DFT results

At the DFT (r2SCAN) level, Na3AuCo4O8 in Imm2 shows a volume of 10.1 Å³ per atom.
According to MACE-MPA-0 (machine-learned potential), IrB₂ in Pmmn, orthorhombic (remark: doubtful: it relaxed to a cell whose proportions differ from the given one's by over 8%) has a volume of 9.4 Å³ per atom.
At the DFT (PBEsol) level, Al₄InAsSb₃P in Cm, monoclinic shows a volume of 27.0 Å³ per atom.
According to Stillinger-Weber (force field), Zn₃CdSe₄ in I4̄2m, tetragonal has a volume of 23.9 Å³ per atom.
At the DFT (PBEsol) level, Sr2IrZn in R3m shows a volume of 31.4 Å³ per atom.
At the r²SCAN+D3(BJ) level, AlNaP₂Se₆ in C2, monoclinic shows a volume of 24.1 Å³ per atom.
According to rev-vdW-DF2, P in P3̄m1, trigonal has a volume of 19.2 Å³ per atom. Experiment gives P (Cmce) a volume of 19.03 Å³/atom (293 K, diffraction).
According to MACE-MPA-0 (machine-learned potential), SnCoU in P6̄2m, hexagonal has a volume of 19.2 Å³ per atom.
At the TM level, Al₃Mn₃Si₂Ge in Fmm2, orthorhombic (remark: doubtful: the cell isn't fully relaxed) shows a volume of 12.1 Å³ per atom.
According to MACE-MPA-0 (machine-learned potential), Zn₂CdMg₂Se₅ in Imm2, orthorhombic has a volume of 26.3 Å³ per atom.
At the PET-OMat-S (machine-learned potential) level, Al₂CuRu₃ in P3̄m1, trigonal shows a volume of 13.3 Å³ per atom.
According to DFT (r2SCAN), Sr4BiSbO in Cmcm has a volume of 31.3 Å³ per atom.
At the DFT (PBEsol) level, InCu₈ in Immm, orthorhombic shows a volume of 12.4 Å³ per atom.
At the DFT (r2SCAN) level, Au₂Ag₆Li₃ in C2/m, monoclinic shows a volume of 16.5 Å³ per atom.
According to DFT (r2SCAN), Rb2PdSSe in Imm2 has a volume of 28.0 Å³ per atom.
According to DFT-LDA, Al2B4SbPAs4 in Cm has a volume of 16.4 Å³ per atom.
According to PET-OMAD-S (machine-learned potential), Sr₂Si in Pnma, orthorhombic has a volume of 31.9 Å³ per atom. As measured, it has a volume of 33.35 Å³/atom (diffraction).
According to r²SCAN+rVV10, Pt₂SSe₃ in Pm, monoclinic has a volume of 20.7 Å³ per atom.
According to DFT (PBEsol), CoMnGe in P6̄2m, hexagonal has a volume of 12.5 Å³ per atom.
At the hybrid DFT (HSE06) level, Zn₄CdS₂Se₃ in Imm2, orthorhombic shows a volume of 22.9 Å³ per atom.
According to MACE-MPA-0 (machine-learned potential), InZnY₂ in Fm3̄m, cubic has a volume of 25.0 Å³ per atom.
At the DFT (PBEsol) level, CoCu₂Ba₂O₂Se₂ in I4/mmm, tetragonal shows a volume of 17.5 Å³ per atom.
At the DFT (r2SCAN) level, InNi₂PdSb in P3m1, trigonal shows a volume of 16.4 Å³ per atom.
At the DFT (r2SCAN) level, Rh₁₀SiGe₅ in Pm, monoclinic shows a volume of 14.1 Å³ per atom.
According to DFT (PBEsol), Co₃FeLa₂As₂N₂ in Cm, monoclinic has a volume of 14.0 Å³ per atom.
According to DFT (r2SCAN), MgZr6Sn in P-6m2 has a volume of 22.4 Å³ per atom.
At the DFT (PBEsol) level, BiPd₇Te₂ in I4/mmm, tetragonal shows a volume of 18.4 Å³ per atom.
According to hybrid DFT (HSE06), Ba₈Sb₃AsH₄ in I4mm, tetragonal has a volume of 31.2 Å³ per atom.
According to DFT (PBEsol), InLu₃S₆ in R3̄, rhombohedral has a volume of 23.3 Å³ per atom.
According to PET-OMAD-S (machine-learned potential), Y₃C in R3̄m, rhombohedral has a volume of 24.6 Å³ per atom.
At the hybrid DFT (HSE06) level, PbZrCu₂Au₄Te₈ in Amm2, orthorhombic shows a volume of 30.8 Å³ per atom.
At the PET-MAD-S 1.6 (machine-learned potential) level, Ag₃KF₆ in Cmmm, orthorhombic shows a volume of 16.6 Å³ per atom.